First-principles data

Calculations on Sc2Ni2Sn (P4/mbm) with r²SCAN+rVV10 yield a share of sunlight that a flat surface absorbs of 40 %, a plasmonic quality −ε1/ε2 at 1550 nm of 0.22, a reflectance at 1550 nm of 71 % and a contrast of the reflectance between polarisations at 1550 nm of 16 points.

Calculations on magnesium phosphate (R3, No. 146) with r2SCAN yield a calculated band gap of 5.25 eV.

Calculations on NbSe$_{2}$IBr (Cm, No. 8) with r²SCAN+rVV10 yield a volume of 28.1 Å³ per atom.

With r²SCAN+rVV10, we obtain for Ac$_{4}$Pb$_{3}$ intermetallic (I-43d, No. 220) a volume of 38.5 Å³ per atom.

With r2SCAN, we obtain for TiGeO$_{4}$ (P2$_{1}$2$_{1}$2, No. 18) a hydrostatic piezoelectric coefficient of 0.0 pC/N, a largest piezoelectric shear coefficient of 11.5 pC/N and a largest coupling of a shear thickness vibration of 3.2 %.

With PBEsol, we obtain for CaCu$_{3}$Ga$_{2}$ intermetallic (Cmmm, No. 65) a calculated band gap of 0.00 eV.

With r²SCAN+D4, we obtain for W$_{2}$O$_{5}$Cl$_{2}$ (Fmm2, No. 42) a volume of 17.8 Å³ per atom.

Calculations on neodymium hafnate (Fd-3m, No. 227) with r2SCAN yield a volume of 13.8 Å³ per atom.

With r2SCAN, we obtain for ScTeI (Pmmn, No. 59) an electronic permittivity by r2SCAN of 7.74.

With r2SCAN, we obtain for BaCu$_{2}$Ga intermetallic (P6$_{3}$/mmc, No. 194) a formation energy of -0.25 eV per atom.

Calculations on BaCeN2 (P63/mmc) with HSE06 yield a calculated band gap of 1.51 eV.

With PBEsol, at 300 K with vibrations, we obtain for the lutetium copper silicide LuCuSi (P6$_{3}$mc, No. 186) a volume at 300 K with vibrations by PBEsol of 16.85 Å³ per atom. When LuCuSi (P63/mmc) is measured, the volume is 17.33 Å³/atom (diffraction).

With r²SCAN+rVV10, we obtain for BaHfTeSe$_{2}$ (Pnma, No. 62) a calculated least direct gap of 0.81 eV.

Calculations on the strontium platinum aluminum silicide SrPtAl$_{2}$Si (I4mm, No. 107) with PBEsol yield a resistivity at 300 K of 17.3 μΩ cm.

Calculations on Li$_{5}$Tl$_{2}$ intermetallic (R-3m, No. 166) with anisotropic Eliashberg theory in r²SCAN yield a superconducting temperature by anisotropic Eliashberg theory in r2SCAN of 1.3 K.

With r²SCAN+rVV10, we obtain for the lithium cadmium oxide Li$_{4}$CdO$_{3}$ (I-4m2, No. 119) a volume of 9.9 Å³ per atom.

With r²SCAN+rVV10, we obtain for Rb6OSe2 (P-3) a density of 3.93 g/cm³, an energy above competing phases of -17 meV/atom and a cohesive energy of 2.70 eV/atom.

Calculations on Pb$_{2}$(BO$_{3}$)F (Cm, No. 8) with r2SCAN (remark: without LO-TO splitting) yield a highest zone-center phonon frequency of 1255 cm⁻¹.

Calculations on K$_{2}$ICl$_{3}$ (R-3m, No. 166) (gap: HSE06, wavelength: 589, thickness: 500) with PBE with independent particles and HSE06's gap, at 589 nm yield a refractive index at 589 nm of 1.72 and a birefringence at 589 nm of 0.492.

Calculations on TaBO4 (I41/amd) with HSE06 (remark: without LO-TO splitting) yield a highest zone-center phonon frequency of 1015 cm⁻¹.

Calculations on the rubidium palladium selenide RbPd$_{2}$Se$_{3}$ (R-3m, No. 166) with HSE06 yield a calculated least direct gap of 1.26 eV.

With r2SCAN, we obtain for the gallium aluminum antimonide GaAlSb$_{2}$ (P3m1, No. 156) a volume of 29.2 Å³ per atom.

With r²SCAN+rVV10 with independent particles and HSE06's gap, where absorption reaches 1 per μm, we obtain for AlNbN2 (P63/mmc) (remark: by direct transitions alone, 0.52 eV above the indirect gap) a photon energy at which absorption reaches 1 per μm of 2.00 eV.

Calculations on BaSnTeS (P4mm) with HSE06 yield a calculated least direct gap of 0.86 eV.